[r2SCAN] PbZn4S5 (I-4m2): crystal density = 4.735 g/cc, average nearest-neighbour interatomic distance = 2.391 Å, lattice parameter a = 3.892 Å, lattice parameter c = 29.12 Å, mean first-shell distance at the S site = 2.346 Å
[r²SCAN+rVV10] TiMnIrPd (P42/mmc): DOS near E_F (about ±0.2 eV) = 0.477 states/eV per atom, spin polarisation near the Fermi level = -75.95 %, maximum atom-resolved spin moment = 3.909 Bohr magnetons
[r2SCAN] FePtF6 (R-3, No. 148): total magnetic moment per atom = 0.50 μB/atom
[PBEsol] In2Ga2Al2AsN5 (C2, No. 5): cell volume per atom = 13.9 Å³ per atom
[r2SCAN] NiCo6Ag (P4/mmm, No. 123), at 9 GPa: lattice parameter a = 3.550 Å, lattice parameter c = 7.065 Å, crystal density = 9.701 g/cc, average nearest-neighbour interatomic distance = 2.452 Å, shortest Ag–X distance (X in the first shell) = 2.510 Å, first-shell Ag bond distance (max.) = 2.578 Å
[HSE06] Yb4Sb2O (I4/mmm, No. 139), lattice fixed to that of Eu4Sb2O (remark: 4f levels left out): computed bandgap = 1.22 eV
[r²SCAN+rVV10] PbS (Cmcm, No. 63), at 2 GPa: lattice parameter a = 4.079 Å, unit cell dimension b = 11.46 Å, lattice parameter c = 4.235 Å, crystal density = 8.026 g/cc, average nearest-neighbour interatomic distance = 2.678 Å, shortest Pb–X distance (X in the first shell) = 2.678 Å [experiment: PbS (cubic, Fm-3m) at ambient pressure: density = 7.6 g/cm³ (298 K)]
[DSH] BaZrN2 (P4/nmm, No. 129), uniaxial strain ε = +1.5% along [001]: computed minimum direct energy gap = 2.408 eV [experiment: unstrained BaZrN2 (P4/nmm): smallest direct gap = 1.99 eV (298 K, diffuse reflectance)]
[PET-OMat-S (machine-learned potential)] Ta3Hf2W3 (Immm, No. 71): cell volume per atom = 18.2 Å³ per atom
[r²SCAN+D4] CsBe4Sb3 (P4/mmm, No. 123): DOS near E_F (about ±0.2 eV) = 0.043 states/eV per atom
[HSE06+D3] C12H14N2O2S4 (P21/c, No. 14): computed minimum direct energy gap = 2.234 eV
[PET-OMAD-S (machine-learned potential)] Au4Ag2Sn3 (C2/m): G_H = 15.09 GPa, polycrystalline Young's modulus (Hill) = 42.92 GPa, Poisson's ratio ν_H in the Hill approximation = 0.422, polycrystalline longitudinal sound velocity = 2.955 km/s, transverse acoustic velocity v_T in polycrystalline form = 1.085 km/s, θ_D from elastic constants = 136.1 K
[TM] MoCu5 (P-62m, No. 189): DOS near E_F (about ±0.2 eV) = 0.507 states/eV per atom
[r2SCAN] Cr4Mo3 (C2/m), +2.25% biaxial strain in the (001) plane: cell volume per atom = 13.6 Å³ per atom
[HSE06+D3] AuAsS (Pca21, No. 29), +1.5% equibiaxial strain in (001): first-shell As bond distance (max.) = 2.476 Å, ε_zz (z normal to the (001) plane) = -0.461 %
[MACE-MPA-0 (machine-learned potential)] SnSb2O6 (P-31m, No. 162): bulk modulus B_0 = 94 GPa
[HSE06] Ba2Mg4PdPt (Pm, No. 6): DOS near E_F (about ±0.4 eV) = 0.462 states/eV per atom
[non-SCC DFTB (tight binding)] keatite (SiO2) (P43212), -3% uniaxial strain along [110]: energy relative to the unstrained structure = 2.529 meV atom⁻¹, uniaxial stress σ (positive in tension) = -1.777 GPa
[rev-vdW-DF2] NbAs (I41md), on the lattice of NbP: G_H = 104.5 GPa, polycrystalline Young's modulus (Hill) = 275.2 GPa, elastic modulus C11 = 383.2 GPa, elastic modulus C12 = 228.1 GPa, elastic modulus C13 = 191.8 GPa, elastic modulus C33 = 296.4 GPa
[PBEsol] Na2SiMoN4 (I-4), +3% biaxial strain in the (001) plane: energy relative to the unstrained structure = 7.844 meV atom⁻¹, average in-plane stress (tensile positive) = 3.026 GPa
[PBEsol] K3TeO3F3 (R3, No. 146), -1.5% equibiaxial strain in (0001): cell volume per atom = 17.0 Å³ per atom
[MGGAC] C5FeSe5 (C2/c): average electron effective mass = 2.53 m0
[PET-OMAD-S (machine-learned potential)] La4Bi3Te (Cmmm, No. 65): relative energy E_rel (reference: I4/mmm ordering) = 1.420 meV atom⁻¹
[r2SCAN] Ta3W13 (Amm2, No. 38), uniaxial strain ε = -2% along [010]: lattice parameter a = 6.424 Å, unit cell dimension b = 8.852 Å, lattice parameter c = 9.102 Å, crystal density = 18.82 g/cc, average nearest-neighbour interatomic distance = 2.727 Å, shortest W–X distance (X in the first shell) = 2.714 Å